Formula	Space group	Functional	Result	measured
gray tin (tin)	-	r2SCAN0	computed bandgap energy 0.52 eV	band gap = 0 eV (at an unstated temperature)
orthorhombic perovskite sodium manganese trifluoride	-	revPBE+D3	average volume per atom 13.2 Å³ per atom	volume = 12.76 Å³/atom (diffraction)
gray As	R-3m	HSE06+D3, Reuss's bound, as under hydrostatic pressure	bulk modulus 57 GPa	bulk modulus = 63.1 GPa (298 K)
perovskite NaOsO3	-	r2SCANh	average volume per atom 10.7 Å³ per atom	-